[HSE06] CdLiKO2 [C2/m, monoclinic]: calculated minimum direct energy gap = 2.80 eV
[HSE06] ZnMg2S3 [Cc, monoclinic]: calculated minimum direct energy gap = 4.10 eV
[r2SCAN+U] beta-V2Mn2O7 [C2/m, monoclinic]: calculated minimum direct energy gap = 1.29 eV; vs expt.: V2Mn2O7 (phase not stated): smallest direct gap 1.75 eV (film, optical direct transition)
[r2SCAN0] chalcopyrite MgSiAs2: calculated minimum direct energy gap = 2.62 eV, crystal density = 3.64 g cm⁻³, decomposition energy (negative if stable) = -27 meV/atom; vs expt.: band gap 1.83 eV
[HSE06] Ag2ZnSnS4 [I-42m]: calculated minimum direct energy gap = 1.34 eV, calculated band gap including spin-orbit coupling = 1.33 eV
[HSE06] Ga2Mg3Se6 [R3, rhombohedral]: calculated minimum direct energy gap = 2.40 eV, calculated band gap including spin-orbit coupling = 2.33 eV
[r2SCAN] BaLa2MnS5 [I4/mcm]: calculated minimum direct energy gap = 1.86 eV
[r2SCAN+rVV10] CuCaAs [P6_3/mmc, hexagonal]: calculated minimum direct energy gap = 0.96 eV
[HSE06] Ag2In2GeS6 [Cc]: calculated minimum direct energy gap = 2.07 eV, calculated band gap including spin-orbit coupling = 2.06 eV; vs expt.: band gap 2.3 eV (monoclinic), optical gap 1.96 eV (single crystal, 300 K)
[HSE06] Al2SiS [I-42d, tetragonal]: calculated minimum direct energy gap = 2.14 eV
[HSE06] β-UNa2O4 [Pbca, orthorhombic]: calculated minimum direct energy gap = 4.08 eV, calculated band gap including spin-orbit coupling = 3.48 eV
[HSE06] SrNaAs [P-62m, hexagonal]: calculated minimum direct energy gap = 1.54 eV, crystal density = 3.79 g cm⁻³, decomposition energy (negative if stable) = -71 meV/atom
[HSE06+D3] Cu2BaTe2 [Pnma, orthorhombic]: calculated minimum direct energy gap = 1.15 eV, crystal density = 7.08 g cm⁻³, decomposition energy (negative if stable) = -29 meV/atom
[HSE06] Bi2S6O21 [P-1]: calculated minimum direct energy gap = 6.06 eV
[HSE06] AgBiSCl2 [Cmcm]: calculated minimum direct energy gap = 1.97 eV, calculated band gap including spin-orbit coupling = 1.54 eV
[r2SCAN] VInO4 [P-1, triclinic]: calculated minimum direct energy gap = 2.68 eV